Calculated properties

revPBE predicts that ZnAl2O4 spinel (space group Fd-3m) has a V/N of 9.9 A^3/atom. When it is measured, the volume is 9.44 Å³/atom (diffraction).
rSCAN gives In2AlGaAs4 (space group Pm) (ε_biax = +0.75% in the (010) plane) a computed minimum direct band gap of 0.246 eV.
BLYP gives Pb3HfTi2O9 (space group Cmmm) (8 GPa) (remark: doubtful) an electron effective mass of 0.76 m_0.
DFT (PBE) predicts that Ti2MnOs (space group Fm-3m) (1.5 GPa) has a unit cell dimension a of 6.077 Å, a volumetric mass density of 10.09 g/cm³, a nearest-neighbor distance averaged over all atoms of 2.631 Å, a shortest Mn nearest-neighbour distance of 2.631 Å, a maximum distance from Mn to its first-shell neighbors of 2.631 Å and a ΔV/V0 of -0.714 %.
r2SCAN meta-GGA gives WV3Si2Ge2 (space group Pm) an average V-site bond length (12 nearest neighbors) of 2.732 Å.
r2SCAN meta-GGA predicts that RuB4 (space group Pnnm) has a density of states N(E) averaged over approximately EF ± 0.2 eV of 0.219 states/eV per atom.
r2SCAN meta-GGA gives In4BSb5 (space group R3m) a density of states N(E) averaged over approximately EF ± 0.2 eV of 0.086 states/eV per atom.
HSEsol gives ordered Ga0.5Al0.5N (space group P3m1) a computed minimum direct band gap of 3.969 eV.
DFT (PBEsol) predicts that Fe3CoB4 (space group Pm) has a density of states N(E) averaged over approximately EF ± 0.2 eV of 0.718 states/eV per atom, a spin polarization near the Fermi level of -74.45 % and a maximum atom-resolved spin moment of 1.190 Bohr magnetons.
PET-MAD-S 1.6 (machine-learned potential) predicts that ordered Na0.75Li0.25S (space group P-6m2) has a V/N of 20.8 A^3/atom.
HSE06@PBE gives ZrGeO4 (space group Cmmm) a computed minimum direct band gap of 3.228 eV.
SevenNet-l3i5 (machine-learned potential) predicts that Au4Ga4S3Se5 (space group P3m1) (remark: doubtful: it includes the strain energy of another functional's geometry) has a formation enthalpy of -0.15 eV per atom.
HSE06@PBE gives In2AlN3 (space group P3m1) (ε_biax = +2% in the (0001) plane) a computed minimum direct band gap of 1.229 eV.
PET-OMat-S (machine-learned potential) gives Co3Pd3Ni2 (space group Pmm2) a modulus of rigidity (Hill average) of 71.35 GPa, a Young's modulus (Voigt–Reuss–Hill average) of 185.8 GPa, a Poisson's ratio (Voigt–Reuss–Hill average) of 0.302, an aggregate compressional wave velocity VP of 4.999 km/s, a vt (polycrystal) of 2.663 km/s and an elastic Debye temperature θD of 380.1 K.
PET-OMAD-S (machine-learned potential) predicts that Nb4CN3 (space group R-3m) (applied [0001]–[1-100] shear of +4.5%) has an energy difference ΔE with respect to the unstrained lattice of 12.19 meV/atom and a stress in shear of 7.833 GPa.
r2SCAN+D4 predicts that LaAu3SiAl (space group P2/m) (uniaxial strain ε = -1.5% along [100]) has a density of states N(E) averaged over approximately EF ± 0.2 eV of 0.358 states/eV per atom.
r2SCAN+D4 gives AgInTe2 (space group P-4m2) an energy difference ΔE with respect to the I-42d phase of 9.52 meV/atom.
DFT (PBE) predicts that ScAlO3 (space group Cm) (remark: doubtful) has an electron effective mass of 1.28 m_0.
rev-vdW-DF2 gives Pt4Pd2Si3 (space group Amm2) (remark: doubtful: it includes the strain energy of another functional's geometry) a formation enthalpy of -0.59 eV per atom.
DFT (PBEsol) predicts that Hf5NbN6 (space group C2/m) has a density of states N(E) averaged over approximately EF ± 0.4 eV of 0.313 states/eV per atom.
revPBE predicts that Zn2Cd4SeTe5 (space group Pmm2) has a hole effective mass mh* harmonically averaged over directions of 0.185 m_0.
r2SCAN+rVV10 predicts that GeBi2Ga2Te7 (space group P3m1) (3 GPa) has a unit cell dimension a of 4.120 Å, a volumetric mass density of 7.495 g/cm³, a nearest-neighbor distance averaged over all atoms of 2.886 Å, a shortest Bi nearest-neighbour distance of 3.010 Å, a maximum distance from Bi to its first-shell neighbors of 3.205 Å and a ΔV/V0 of -7.139 %.
LAK predicts that a sheet of ZrSnS2Se2 (-2% uniaxial strain along a shortest lattice vector) (remark: doubtful: so small a gap may close between the k-points) has a computed band gap of 0.02 eV.
DFT (PBE) gives CoPt2NiSi4 (space group Pm) (+1% biaxial strain in the (001) plane) a V/N of 13.8 A^3/atom.
DFT (PBE) gives PtPdBr8 (space group Imm2) a formation enthalpy of -0.24 eV per atom.
PBE+U gives Cs2KNiF5 (space group P4/mbm) a unit cell dimension a of 7.795 Å and a unit-cell parameter c of 6.760 Å.
DFT-LDA gives AlB2-type YB2 (space group P6/mmm) a density of states N(E) averaged over approximately EF ± 0.2 eV of 0.334 states/eV per atom and an average band velocity magnitude at EF of 5.899 10⁵ m/s.
PET-OMAD-S+D3(BJ) (machine-learned potential) gives alpha-MgCl2 (space group R-3m) a modulus of rigidity (Hill average) of 12.98 GPa, a Young's modulus (Voigt–Reuss–Hill average) of 33.30 GPa, a C11 of 75.16 GPa, a C12 of 20.66 GPa, a C13 of 10.88 GPa and a C33 of 26.85 GPa.
r2SCAN meta-GGA predicts that B2 TiAl (remark: without LO-TO splitting) has a maximum zone-center phonon frequency (no LO-TO splitting) of 330 cm-1.
PET-OMAD-S (machine-learned potential) predicts that LaRe3Si2 (space group P6/mmm) (ε_biax = +1% in the (0001) plane) has an energy difference ΔE with respect to the unstrained lattice of 3.774 meV/atom and a ⟨σ∥⟩ (tension positive) of 3.497 GPa.
DFT (PBEsol) predicts that Y3GaN4 (space group R-3m) (using the Y3ScN4 cell parameters) has a C11 of 267.4 GPa, a C12 of 127.3 GPa, a C13 of 63.66 GPa, a C33 of 318.0 GPa and a C44 of 48.47 GPa.
PET-OMat-S (machine-learned potential) gives AgIn2 (space group I4/mmm) (initial structure: I4/mmm) a V/N of 23.6 A^3/atom. In the lab, AgIn2 (I4/mcm) shows a volume of 22.17 Å³/atom (diffraction).